{"compound": "Nb (niobium metal)", "expt.": "volume 18.56 Å³/atom (diffraction)", "method": "GGA-PBE", "volume [Å³/atom]": 18.2}
{"compound": "Ti3V2N5", "space_group": "Immm, No. 71", "system": "uniaxial strain ∥ [100]: -0.5%", "method": "r²SCAN", "volume [Å³/atom]": 9.2}
{"compound": "La2NiGe3", "space_group": "P6/mmm, No. 191", "method": "GGA-PBE", "volume [Å³/atom]": 22.3}
{"compound": "NbZr2O6", "space_group": "Immm", "method": "r²SCAN", "volume [Å³/atom]": 10.7}
{"compound": "half-Heusler MgNiBi", "method": "r²SCAN", "volume [Å³/atom]": 19.9}
{"compound": "SiC (carborundum)", "space_group": "P6_3/mmc, No. 194", "system": "under 8 GPa", "expt.": "SiC (24-layer polytype, R3m) at ambient pressure: volume 10.37 Å³/atom (diffraction)", "method": "vdW-DF2", "volume [Å³/atom]": 13.8}
{"compound": "RbPb2Cl5", "space_group": "I4/mcm, No. 140", "system": "under 3 GPa", "method": "PET-OMAD-S (machine-learned potential)", "volume [Å³/atom]": 24.7}
{"compound": "Ta5NbN6", "space_group": "P-6, No. 174", "system": "uniaxial strain ∥ [11-20]: -1.2%", "method": "GGA-PBEsol", "volume [Å³/atom]": 11.2}